First-principles data

Task: estimate the GGA-PBE result for Pb2ZrTiO6 [Pmm2] (-2.25% (100) biaxial strain).
Answer: longest center-to-vertex distance in the Pb coordination polyhedron 2.647 Å and (100) out-of-plane strain 1.792 %

Task: estimate the GGA-PBEsol result for alpha′-Ag3In.
Answer: lowest optical-branch frequency at the BZ center (negative for an imaginary mode) 97.55 cm⁻¹

Q: What does GGA-PBEsol give for W3Mn3B4 [Amm2] (uniaxial strain ∥ [001]: +1%)?
A: The average volume per atom is 10.0 A^3/atom.

Q: What does PET-OMat-S (machine-learned potential) give for Ga3Al3As5Sb [P3m1] (under biaxial strain of +2% in the (0001) plane, other dimensions fixed) (remark: without LO-TO splitting)?
A: The ω_max(Γ) is 352 cm⁻¹.

Task: estimate the GGA-PBEsol result for InNbO2Te2 [P21] (uniaxial strain ∥ [001]: +2%).
Answer: strain energy 1.430 meV atom⁻¹ and σ_uniaxial (tensile > 0) 1.245 GPa

Q: What does GGA-PBE give for L12 Pt3Mn (AFM stacking of FM (001) layers)?
A: The cell length a is 3.927 Å, the calculated density is 17.55 g cm⁻³ and the average distance from each atom to its closest neighbor is 2.771 Å.
Measurements on Pt3Mn (cP4, Pm-3m) find a = 3.9 Å.

Task: estimate the GGA-PBEsol result for WSSe [Pm] (-1.2% (001) biaxial strain).
Answer: calculated direct band gap 1.045 eV
Experiment gives WSSe (alloy, P63/mmc) an optical gap of 1.77 eV (1 layer, micro-photoluminescence peak).

Task: estimate the r2SCAN meta-GGA result for In2GaAlP4 [P-4m2] (-0.5% (001) biaxial strain).
Answer: CBM effective mass 0.15 m_0

Q: What does GGA-PBEsol give for ZrSiC2 [P63mc] (under biaxial strain of +2.4% in the (0001) plane, other dimensions fixed)?
A: The average distance from each atom to its closest neighbor is 1.996 Å, the min. Si–1NN distance is 1.914 Å and the longest center-to-vertex distance in the Si coordination polyhedron is 2.025 Å.

Q: What does DFT-LDA give for Pb5Ge3O8 [Cm] (P = 1 GPa)?
A: The average volume per atom is 15.7 A^3/atom.

Task: estimate the MACE-MPA-0 (machine-learned potential) result for ZnSiO3 [Imm2].
Answer: E_f -2.20 eV per atom
As measured, ZnSiO3 (phase not stated) has a formation enthalpy of -1262 kJ/mol.

Q: What does PBE+U give for Tl2FeF5 [C2/c]?
A: The E_f is -2.40 eV per atom.

Task: estimate the r2SCAN meta-GGA result for BaSrHfZrO6 [F-43m] (in the BaSrHfTiO6 lattice).
Answer: average distance from each atom to its closest neighbor 2.188 Å and avg. NN distance at the Zr site (6 neighbors) 2.030 Å

Task: estimate the HSE06 hybrid DFT result for InSb (-1.5% (001) biaxial strain) (remark: doubtful: the result may owe much to the strain of another method's geometry).
Answer: calculated direct band gap 0.156 eV
When unstrained InSb (sphalerite, F-43m) is measured, the band gap is 0.17 eV (300 K, direct).

Q: What does GGA-PBE give for Lu2Ru3Si5 [Ibam]?
A: The lowest optical-branch frequency at the BZ center (negative for an imaginary mode) is -65.12 cm⁻¹.

Task: estimate the PET-OMat-S (machine-learned potential) result for Ag2SeP [R-3m].
Answer: average volume per atom 19.3 A^3/atom

Task: estimate the GGA-PBE result for LaReFeSi2 [Imma].
Answer: magnetic moment 0.04 Bohr magnetons per atom

Q: What does GGA-PBEsol give for TiP-type MoC (remark: doubtful)?
A: The DOS at E_F is 0.342 states/eV per atom.

Q: What does GW (G0W0 from PBE) give for TlBiI4 [Cmmm]?
A: The calculated direct band gap is 1.708 eV.

Task: estimate the DFT-LDA result for NaTaO3 [R-3].
Answer: calculated electronic band gap 4.51 eV
Experiment gives NaTaO3 (orthorhombic perovskite, Pnma) a band gap of 4.0 eV.

Q: What does DFT-LDA give for VSn2S3Se3 [P3m1] (-3% (0001) biaxial strain)?
A: The magnetic moment is 0.10 Bohr magnetons per atom.

Task: estimate the HSE06 hybrid DFT result for TiV2RuO6 [R3].
Answer: calculated electronic band gap 1.74 eV

Q: What does GGA-PBE give for Ti4AlGeC2 [P-6m2]?
A: The E_f is -0.81 eV per atom.

Task: estimate the GGA-PBE result for Zn4InScO7 [P63/mmc].
Answer: average volume per atom 12.9 A^3/atom

Task: estimate the GGA-PBEsol result for 2H-SiC [P63mc] (at 5 GPa).
Answer: calculated direct band gap 3.900 eV
In the lab, SiC (3C, F-43m) at ambient pressure shows a smallest direct gap of 6.0 eV (298 K).

Q: What does PET-OMAD-S (machine-learned potential) give for Ta5Nb [Pmm2]?
A: The E_f is 0.23 eV per atom.

Task: estimate the MACE-MPA-0 (machine-learned potential) result for ordered Sn0.5Ge0.5S [R-3m].
Answer: C44 41.22 GPa, ν (Hill average) 0.325, longitudinal wave speed c_L in a polycrystal 4.603 km s⁻¹, transverse wave speed c_T in a polycrystalline solid 2.345 km s⁻¹ and Debye temperature from elastic wave velocities 276.8 K

Task: estimate the DFT-LDA result for SnGe7C4 [P3m1].
Answer: average DOS within approximately ±0.4 eV of the Fermi level 0.153 states/eV per atom

Task: estimate the GGA-PBE result for a free-standing 2D crystal of WSe2.
Answer: E_vac − E_VBM 5.09 eV

Q: What does GGA-PBEsol give for TiWSi4 [Amm2] (uniaxial strain ∥ [001]: -2.4%)?
A: The average DOS within approximately ±0.2 eV of the Fermi level is 0.491 states/eV per atom, the strain energy is 5.861 meV atom⁻¹ and the σ_uniaxial (tensile > 0) is -5.997 GPa.

Q: What does r2SCAN meta-GGA give for Ti2Ta2NbCo5 [P4/mmm] (+3% biaxial strain in the (110) plane)?
A: The average DOS within approximately ±0.2 eV of the Fermi level is 1.002 states/eV per atom.

Task: estimate the GW (G0W0 from PBE) result for Ga4Se3S [P3m1].
Answer: calculated direct band gap 1.849 eV